Calculated properties

DFT-r2SCAN predicts that Zn2PCl2 (space group C2/m) has a ρ of 3.711 g/cm^3, an average nearest-neighbour interatomic distance of 2.287 Å, a unit-cell edge length a of 9.081 Å, a length of lattice vector b of 7.373 Å, a lattice parameter c of 6.844 Å and a β (conventional cell) of 114.7 degrees.

Measurements on BaAg2As2 (I4/mmm) find a = 4.603, c = 10.867 Å (295 K, diffraction). DFT-r2SCAN gives tetragonal BaAg2As2 (space group I4/mmm) a ρ of 7.092 g/cm^3, an average nearest-neighbour interatomic distance of 2.834 Å, a unit-cell edge length a of 4.581 Å, a lattice parameter c of 11.22 Å and an average distance from the As site to its 5 nearest neighbors of 2.713 Å.

Measurements on AlPO4 (berlinite, P3121) find a density of 2.56 g/cm³. DFT-r2SCAN gives monoclinic aluminum phosphate (AlPO4) (space group P2/c) a ρ of 4.268 g/cm^3, an average nearest-neighbour interatomic distance of 1.695 Å, a unit-cell edge length a of 4.172 Å, a length of lattice vector b of 5.071 Å, a lattice parameter c of 4.492 Å and a β (conventional cell) of 93.02 degrees.

DFT-r2SCAN predicts that orthorhombic magnesium tantalate (MgTa2O6) (space group Imm2) has a ρ of 7.376 g/cm^3, an average nearest-neighbour interatomic distance of 1.952 Å, a unit-cell edge length a of 5.590 Å, a length of lattice vector b of 7.486 Å, a lattice parameter c of 5.188 Å and an average distance from the Mg site to its 5 nearest neighbors of 2.075 Å.

r²SCAN+D3(BJ) predicts that monoclinic VZrS3Se (space group Cm) has a ρ of 4.199 g/cm^3, an average nearest-neighbour interatomic distance of 2.433 Å, a unit-cell edge length a of 13.13 Å, a length of lattice vector b of 3.532 Å, a lattice parameter c of 6.078 Å and a β (conventional cell) of 117.0 degrees.

DFT-r2SCAN gives rhombohedral MgHg6Se6Te (space group R3m) a ρ of 7.222 g/cm^3, an average nearest-neighbour interatomic distance of 2.666 Å, a unit-cell edge length a of 4.403 Å, a lattice parameter c of 75.15 Å and an average distance from the Hg site to its 4 nearest neighbors of 2.692 Å.

DFT-r2SCAN gives AuSbAs (space group P3m1) a ρ of 9.901 g/cm^3, an average nearest-neighbour interatomic distance of 2.754 Å, a unit-cell edge length a of 3.947 Å, a lattice parameter c of 4.893 Å and an average distance from the Au site to its 6 nearest neighbors of 2.771 Å.

DFT-r2SCAN gives monoclinic Ba2CaMgZn2Se6 (space group C2/m) a ρ of 4.919 g/cm^3, an average nearest-neighbour interatomic distance of 2.663 Å, a unit-cell edge length a of 14.10 Å, a length of lattice vector b of 4.189 Å, a lattice parameter c of 10.79 Å and a β (conventional cell) of 91.64 degrees.

DFT-r2SCAN predicts that tetragonal CdAu2Al (space group P4/mmm) has a ρ of 12.73 g/cm^3, an average nearest-neighbour interatomic distance of 2.770 Å, a unit-cell edge length a of 3.159 Å, a lattice parameter c of 6.970 Å and an average distance from the Cd site to its 14 nearest neighbors of 3.101 Å.

DFT-r2SCAN predicts that ScMoSnN (space group P-6m2) has a ρ of 7.319 g/cm^3, an average nearest-neighbour interatomic distance of 2.371 Å, a unit-cell edge length a of 3.223 Å, a lattice parameter c of 13.80 Å and an average distance from the Mo site to its 3 nearest neighbors of 2.167 Å.

DFT-r2SCAN predicts that trigonal ZrTiMo (space group P3m1) has a ρ of 7.194 g/cm^3, an average nearest-neighbour interatomic distance of 2.766 Å, a unit-cell edge length a of 4.574 Å, a lattice parameter c of 2.994 Å and an average distance from the Ti site to its 14 nearest neighbors of 3.061 Å.

DFT-r2SCAN gives In4P2BiSb (space group P3m1) a ρ of 5.702 g/cm^3, an average nearest-neighbour interatomic distance of 2.648 Å, a unit-cell edge length a of 4.422 Å, a lattice parameter c of 14.65 Å and an average distance from the Bi site to its 4 nearest neighbors of 2.860 Å.